At the LDA (VWN) level, Mn2Te3 (R-3) shows a magnetization M of 0.0 μ_B/atom.
According to SevenNet-l3i5 (machine-learned potential), tetragonal yttrium tantalate (P-4m2) has a lowest ω_opt(Γ) (< 0 if imaginary) of -172.3 cm^-1.
According to GGA-PBEsol, tetragonal Mg3Sn2As2O2 (I4/mmm) has a lowest ω_opt(Γ) (< 0 if imaginary) of -151.5 cm^-1.
According to GGA-PBE, orthorhombic Ta2AsP (Imm2) (+0.5% equibiaxial strain in (001)) has a calculated electronic band gap of 0.0 eV.
At the GGA-PBE level, tetragonal TaBiBa2O6 (P4/mmm) (P = 3 GPa) shows a mean density of states in a window of roughly ±0.2 eV centred on E_F of 0.092 states/eV per atom.
At the GGA-PBEsol level, rhombohedral AuYOSe (R3m) shows a formation energy from the elements of -1.5 eV/atom.
In the lab, Rh (Fm-3m) shows a volume of 13.75 Å³/atom (diffraction). At the GGA-PBE level, metallic rhodium shows a mean atomic volume of 14 A^3/atom.
According to PBE+D3(BJ), monoclinic lithium tetrachlorogallate (C2/m) (-3% [010] uniaxial strain) has a mean atomic volume of 21 A^3/atom.
At the GGA-PBEsol level, monoclinic Nb4TaC5 (C2/m) (+3% [010] uniaxial strain) shows a maximum first-shell bond length around carbon of 2.253 Å and an average Poisson strain of -0.731 %.
At the GGA-PBE level, monoclinic Sn2GeSi3N8 (C2) (+0.8% equibiaxial strain in (001)) (remark: doubtful) shows a hole effective mass (harmonic mean over directions) of 1.855 m₀.
At the GGA-PBE level, orthorhombic SnAl2O5 (Cmcm) (remark: doubtful) shows a hole effective mass (harmonic mean over directions) of 2.368 m₀.
According to EAM (force field), tetragonal PdPt2Co3 (P4/mmm) has an elastic constant C44 of 97.33 GPa.
At the GGA-PBEsol level, trigonal Al2Ga2Sb3P (P3m1) (+3% equibiaxial strain in (0001)) shows a unit-cell parameter a of 4.332 Å, a c-axis lattice parameter of 13.69 Å, a mass density of 4.401 g/cc, a mean distance to the closest neighbouring atom of 2.578 Å, a minimum first-shell distance around Al of 2.567 Å and a maximum first-shell bond length around aluminum of 2.688 Å.
According to r²SCAN, berlinite (aluminum orthophosphate) (P3121) (-1.6% equibiaxial strain in (11-20)) (remark: doubtful) has a mean distance to the closest neighbouring atom of 1.559 Å and an out-of-plane strain normal to (11-20) of 0.665 %.
According to GGA-PBE, hexagonal CoWGe (P-62m) (NM calculation) has a unit-cell parameter a of 6.116 Å, a c-axis lattice parameter of 3.769 Å, a mass density of 12.87 g/cc and a mean distance to the closest neighbouring atom of 2.423 Å.
According to GGA-PBE, orthorhombic Mn2PAs (Pmn21) (under biaxial strain of +3% in the (001) plane, other dimensions fixed) has a magnetization M of 0.9 μ_B/atom.
According to GGA-PBE, a free-standing 2D crystal of bismuth triselenide has a formation energy from the elements of -0.4 eV/atom.
At the PET-OMAD-S (machine-learned potential) level, monoclinic InSc7N8 (C2/m) shows a bulk modulus K of 197 GPa.
According to GGA-PBE, trigonal Nb2Te (P-3m1) has a mean density of states in a window of roughly ±0.2 eV centred on E_F of 0.982 states/eV per atom.
At the AM05 level, rhombohedral Zn2AsBr (R3m) (applied [0001]–[1-100] shear of +1.5%) shows a calculated electronic band gap of 0.0 eV.
At the GFN1-xTB (tight binding) level, tetragonal Cu2AgCl3 (I-4m2) shows a mean atomic volume of 23 A^3/atom.
Experimentally, Pd (Fm-3m) has a bulk modulus of 181 GPa (fcc). At the AM05 level, palladium shows a bulk modulus K of 202 GPa.
At the GGA-PBE level, rhombohedral Al2Ga2BP5 (R3m) (-4.5% [11-20] uniaxial strain) shows a unit-cell parameter a of 3.765 Å, a c-axis lattice parameter of 46.85 Å, a mass density of 3.210 g/cc, a mean distance to the closest neighbouring atom of 2.231 Å, a minimum first-shell distance around P of 1.975 Å and a maximum first-shell bond length around phosphorus of 2.373 Å.
Experiment gives LaScO3 (Pnma) at ambient pressure a volume of 13.31 Å³/atom (diffraction). At the PET-MAD-S 1.6 (machine-learned potential) level, LaScO3 (R-3c) (at 6 GPa) shows a mean atomic volume of 13 A^3/atom.